Simulation summary

PbCaSe2 (R-3m, rhombohedral) by rev-vdW-DF2 -> calculated E_gap 1.35 eV
CsP2 (P21/m, monoclinic) by r2SCAN+rVV10 -> calculated E_gap 0.00 eV
chalcopyrite MgSiAs2 (I-42d) by HSE -> calculated E_gap 1.82 eV [experiment: optical gap = 1.83 eV (at an unstated temperature)]
ThNd2C3 (P-3m1, trigonal) by r²SCAN (remark: 4f levels left out) -> calculated E_gap 0.00 eV
SnPdCu2 (F-43m, cubic) by r2SCAN+rVV10 -> calculated E_gap 0.00 eV
CaIn (Pm-3m) by r²SCAN -> calculated E_gap 0.00 eV
Ga2MgSiN4 (Pmn21, orthorhombic) by r²SCAN -> calculated E_gap 3.60 eV
TaBiPbBaO6 (R3, rhombohedral) by HSE -> calculated E_gap 3.32 eV
Bi2RbF7 (Cmm2, orthorhombic) by G0W0 with spin-orbit coupling -> calculated E_gap 6.33 eV
spinel Al2HgSe4 by HSE -> calculated E_gap 1.44 eV
ordered InI0.5Br0.5 (Amm2, orthorhombic) by HSE -> calculated E_gap 1.25 eV
cubic Li3Bi (Fm-3m) by HSE -> calculated E_gap 0.81 eV [experiment: band gap = 0.7 eV (thermal gap)]
Ga2Si3O7 (Cmc21, orthorhombic) by HSE -> calculated E_gap 1.11 eV
Zn2Y (Imma, orthorhombic) by r2SCAN+rVV10 -> calculated E_gap 0.00 eV
Li2BeH4 (Pc) by HSE -> calculated E_gap 5.49 eV
Y2CaSe4 (P2/m, monoclinic) by HSE -> calculated E_gap 1.93 eV
Hg2MoO4·H2O (C2/c, monoclinic), ISPIN = 1 by r2SCAN+rVV10 -> calculated E_gap 2.81 eV
TiCa4N4 (P-1, triclinic), start: r²SCAN by GW (G0W0 from r2SCAN) -> calculated E_gap 2.61 eV
Hg2GeSe4 (I-4) by an optimally tuned hybrid with spin-orbit coupling -> calculated E_gap 1.21 eV [experiment: band gap = 1.17 eV (low-temperature tetragonal)]
(NS2)(AsF6) (C2/m) by r2SCAN+D4 -> calculated E_gap 2.67 eV
cubic sodium tantalate by HSE -> calculated E_gap 3.76 eV [experiment: NaTaO3 (perovskite, Pnma): band gap = 4.0 eV (powder, diffuse reflectance)]
AlSnO4B (Pnma, orthorhombic) by evGW0 -> calculated E_gap 4.62 eV [experiment: band gap = 3.73 eV (powder, UV/Vis diffuse reflectance)]
SbIO6 (Pn-3) by HSE -> calculated E_gap 2.75 eV
Ir2CaB2 (Fddd, orthorhombic) by r2SCAN+rVV10 -> calculated E_gap 0.00 eV